Simulation summary

Calculations on rhombohedral CrCl3 with PBEsol+DMFT at 600 K yield a share of the density of states projected onto magnetic ions at the poorer gap edge in dynamical mean-field theory (0 if there is no gap or a wide band sets it) of 66 % and an average long-lived magnetic moment of the Cr atoms from DMFT of 3.0 μ_B.
With r2SCAN+U+rVV10, we obtain for CdCl2-type NiCl2 a current spin polarization P (maximized over direction) of 0.0 %, a max. AM spin splitting of 0.00 eV and an average altermagnetic spin splitting of 0.000 eV.
Calculations on matlockite-type SrClF [P4/nmm] with DD-r2SCANH with spin-orbit coupling yield an excess of the smallest direct bandgap over the fundamental bandgap at the DD-r2SCANH level of 0.00 eV.
With r2SCAN+rVV10, we obtain for LiBaFeSe3 [C2/m] a max. atomic moment of 3.38 μ_B, a μ_0M_s of 0.00 T and an energy by which FM order is favored over the best competing order of -240.6 meV per magnetic atom.
Calculations on NaTaO3 [Im-3] with r2SCAN meta-GGA yield a crystallographic density D_x of 7.09 g/cc, a signed distance to the hull of all other phases (positive above) of -52 meV atom⁻¹ and a cohesive energy of 6.41 eV/atom. When NaTaO3 (perovskite type, Pnma) is measured, the density is 7.119 g/cm³ (X-ray cell volume).
Calculations on VP2O7 [P2_1/m] with DFT (PBE) yield a calculated smallest direct gap of 1.39 eV.
Calculations on AgErS2 [I4_1md] with HSE06 hybrid DFT (remark: 4f levels left out) yield a calculated smallest direct gap of 3.16 eV.
Calculations on La3SbSe3 [R3c] with HSEsol yield a magnetization M of 0.00 μB/atom.
With the learned potential PET-MAD, at its own relaxed structure and not DFT's, we obtain for NbSiP [Pnma] a MLIP-optimized volume of 15.10 Å^3/atom, a MLIP formation energy of the MLIP-relaxed structure of -0.693 eV/atom and a distance to the convex hull for the structure optimised solely with a machine-learnt potential of 49 meV atom⁻¹.
With r2SCAN meta-GGA, we obtain for CdGa2S4 [P-42c] a V/N of 22.9 Å^3/atom. In the lab, CdGa2S4 (I-4) shows a volume of 22.37 Å³/atom (diffraction).
With r2SCANh, we obtain for MgAlCrO4 [P-4m2] a V/N of 9.8 Å^3/atom.
Calculations on La2O2Se [P-3m1] with r2SCAN meta-GGA yield a crystallographic density D_x of 6.20 g/cc, a signed distance to the hull of all other phases (positive above) of -117 meV atom⁻¹ and a cohesive energy of 6.61 eV/atom.
With r2SCAN meta-GGA, we obtain for LaCo3Si2 [Imma] a magnetization M of 0.00 μB/atom.
With r2SCAN meta-GGA, we obtain for tetragonal Heusler Mn2RhSn a calculated E_g of 0.00 eV.
Calculations on ThAgGeSb [P4/nmm] with r2SCAN meta-GGA yield an E_f of -0.57 eV/atom.
Calculations on LiRh2SbO6 [P312] with DFT (PBE) yield a crystallographic density D_x of 5.52 g/cc, a signed distance to the hull of all other phases (positive above) of 45 meV atom⁻¹ and a cohesive energy of 4.59 eV/atom.
With r2SCAN meta-GGA, we obtain for Ca3Co7Ni2B6 [Cmmm] a V/N of 10.7 Å^3/atom.
With r2SCAN+rVV10, we obtain for K2CaY2Se5 [P2/m] a magnetization M of 0.00 μB/atom.
Calculations on rock-salt RbI [Fm-3m] with r2SCAN+rVV10 yield a magnetization M of 0.00 μB/atom.
With r2SCAN meta-GGA, we obtain for Y2Ga3 [Cmcm] a V/N of 22.1 Å^3/atom.
With r2SCAN meta-GGA, we obtain for Mn5SiB2 [I4/mcm] a V/N of 10.1 Å^3/atom.
With r2SCAN meta-GGA, we obtain for Zr2Ir3Sn [R-3m] a crystallographic density D_x of 13.68 g/cc, a cohesive energy of 6.65 eV/atom and a DOS at the Fermi level of 0.50 per eV per atom.
Calculations on NiSeS [Pc] with r2SCAN+rVV10 yield a magnetization M of 0.00 μB/atom.
Calculations on Li4Mg4Ge3 [P-3m1] with r2SCAN meta-GGA yield a K_0 of 48 GPa.